Calculated properties

Q: What does GGA-PBEsol give for Mg₂SSe [C2/c]?
A: The formation energy is -1.37 eV/atom.

Task: estimate the rev-vdW-DF2 result for SnTe₂ [P6₃mc].
Answer: formation energy -0.12 eV/atom

Q: What does DFT-LDA give for C₆H₄Te₄ [P2₁/c] (remark: doubtful: it includes the strain energy of another functional's geometry)?
A: The formation energy is 0.51 eV/atom.

Task: estimate the r²SCAN result for Sc₂Ti₂PSb [I4mm].
Answer: formation energy -0.97 eV/atom

Task: estimate the MACE-MPA-0 (machine-learned potential) result for Ti₃NbRu₃Co [Amm2].
Answer: formation energy -0.53 eV/atom

Task: estimate the revTPSS result for Pt₅Au [P4/mmm] (remark: doubtful: it includes the strain energy of another functional's geometry).
Answer: formation energy 0.03 eV/atom

Q: What does PET-OMat-S (machine-learned potential) give for Ta₄RhFe₃ [P4/mmm]?
A: The formation energy is -0.18 eV/atom.

Q: What does SCAN+rVV10 give for Na₂Li₂CaBi₂ [R3̄m]?
A: The formation energy is -0.67 eV/atom.

Q: What does r²SCAN give for Co₃PtGe₄ [C2/m]?
A: The formation energy is -0.11 eV/atom.

Q: What does PET-OMat-S (machine-learned potential) give for TaNb₃N₄ [C2/m]?
A: The formation energy is -1.08 eV/atom.

Q: What does DFT-LDA give for BaAg₂HfTeS₂Se [P1] (remark: doubtful: it includes the strain energy of another functional's geometry)?
A: The formation energy is -1.05 eV/atom.

Q: What does r²SCAN give for Au₂CdPbS₄ [Pmn2₁]?
A: The formation energy is -0.25 eV/atom.

Q: What does HSE give for TaMn₂Ga [P4/mmm] (remark: doubtful: it includes the strain energy of another functional's geometry)?
A: The formation energy is 0.17 eV/atom.

Task: estimate the HSE result for KTaSe₂ [P6₃/mmc].
Answer: formation energy -1.06 eV/atom

Task: estimate the MS0 result for IrGa [Pnma].
Answer: formation energy -0.29 eV/atom
As measured, IrGa (Pm-3m) has a formation enthalpy of -86.6 kJ/mol, or -0.4488 eV/atom (298 K, direct synthesis calorimetry).

Q: What does GGA-PBEsol give for LiY₂OsO₆ [P2₁/c]?
A: The formation energy is -2.56 eV/atom.

Q: What does RPA@r²SCAN give for Pd₂BiTe [P6̄m2]?
A: The formation energy is -0.36 eV/atom.

Q: What does HSE give for CoRhAs2 [P21/m]?
A: The formation energy is -0.39 eV/atom.

Task: estimate the PBEsol+D3(BJ) result for KZn₄P₃ [R3̄m].
Answer: formation energy -0.22 eV/atom

Q: What does PET-MAD-S 1.6 (machine-learned potential) give for Ga3Al4P6Sb [R3m]?
A: The formation energy is -0.57 eV/atom.

Q: What does r²SCAN+rVV10 give for SnPAs₂ [R3m]?
A: The formation energy is 0.18 eV/atom.

Task: estimate the GGA-PBEsol result for FePtNi₄ [C2/m].
Answer: formation energy -0.10 eV/atom

Q: What does SCAN give for Pb₃CdSnTe₅ [R3m] (remark: doubtful: it includes the strain energy of another functional's geometry)?
A: The formation energy is -0.35 eV/atom.

Task: estimate the GGA-PBEsol result for NbCu₂ [Immm].
Answer: formation energy 0.11 eV/atom